Within r2SCAN, CrSeBr [P4_2/mmc] is found to have an average volume per atom of 23.7 Å3/atom. Within r2SCAN+rVV10, Li2Zn2Ga3P5 [I-4m2] is found to have an average volume per atom of 17.7 Å3/atom. Within r2SCAN, TmPt2Al [P63/mmc] is found to have an average volume per atom of 18.1 Å3/atom. Within r2SCAN, PaIrGa2 [Cmcm] is found to have an average volume per atom of 18.1 Å3/atom. PbGe2Br3Cl3 [P3] was studied in optB86b-vdW, where its average volume per atom equals 28.3 Å3/atom. Within r2SCAN, RbGaSe2 [C2/m] is found to have an average volume per atom of 33.7 Å3/atom. Within r2SCAN+rVV10, Zn2PCl [P-4m2] is found to have an average volume per atom of 21.3 Å3/atom. Within r2SCAN, Ni3CuZn4 [I4/mmm] is found to have an average volume per atom of 11.8 Å3/atom. ScTeBr [Pmmn] was studied in vdW-DF3-opt2, where its average volume per atom equals 29.8 Å3/atom. KCu4AsS4 [P2_1] was studied in r2SCAN, where its average volume per atom equals 19.4 Å3/atom. In experiments on it, the volume is 19.65 Å³/atom (293 K, diffraction). Within r2SCAN+rVV10, BaMgTe2 [I4/mcm] is found to have an average volume per atom of 33.0 Å3/atom. HfNbCN [P4/mmm] was studied in PBE, where its average volume per atom equals 11.6 Å3/atom. Within r2SCAN, Tl2Si4O9 [P6_3/m] is found to have an average volume per atom of 12.5 Å3/atom. Within r2SCAN, WNiB2 [Pmma] is found to have an average volume per atom of 9.3 Å3/atom. Hf2PbC MAX phase was studied in r2SCAN, where its average volume per atom equals 17.9 Å3/atom. Within r2SCAN, Li2Mg2HgCd5 [P4/mmm] is found to have an average volume per atom of 19.6 Å3/atom. Within r2SCAN, CsCl-type ThSb is found to have an average volume per atom of 29.1 Å3/atom. Measurements on ThSb (Fm-3m) find a volume of 31.52 Å³/atom (diffraction). BaHgO3 [Pm-3m] was studied in r2SCAN, where its average volume per atom equals 15.1 Å3/atom. Within r2SCAN, NaSbBr2F2 [P1] is found to have an average volume per atom of 26.5 Å3/atom. Within r2SCAN+rVV10, CaAc2Te7 [Cmcm] is found to have an average volume per atom of 33.5 Å3/atom. Within r2SCAN, LiMg6Ga [Amm2] is found to have an average volume per atom of 20.9 Å3/atom. Mn3As4 [C2/m] was studied in r2SCAN, where its average volume per atom equals 18.1 Å3/atom. Within r2SCAN+rVV10, Mg2Ti3CoBi3 [P6_3/mcm] is found to have an average volume per atom of 20.3 Å3/atom. Mg2Sb [F-43m] was studied in r2SCAN, where its average volume per atom equals 26.1 Å3/atom. Within r2SCAN, HfWTc2 [Fm-3m] is found to have an average volume per atom of 16.0 Å3/atom. SnSb2 [P-3m1] was studied in r2SCAN, where its average volume per atom equals 29.0 Å3/atom. Within PBEsol, Ti3Nb3HgIn [R3] is found to have an average volume per atom of 17.6 Å3/atom. Rb2RhInH6 [Fm-3m] was studied in r2SCAN, where its average volume per atom equals 14.6 Å3/atom. Within r2SCAN, CsTl3I4 [R-3m] is found to have an average volume per atom of 47.2 Å3/atom. LaHoO2Te [P4/mmm] was studied in PBEsol, where its average volume per atom equals 19.9 Å3/atom. Within HSE06, GaSb-I is found to have an average volume per atom of 28.9 Å3/atom. zinc-blende BAs was studied in HSE06, where its average volume per atom equals 13.6 Å3/atom. Experimentally, it has a volume of 13.63 Å³/atom (diffraction).